DFT results

## orthorhombic ScLaO3 (Pnma)
HSE06 results
computed smallest direct gap: 5.85 eV
measured: band gap 6.0 eV (onset of optical conductivity)

## orthorhombic Nb5Ta3BaO14 (Pmc21)
r²SCAN results
computed smallest direct gap: 0.49 eV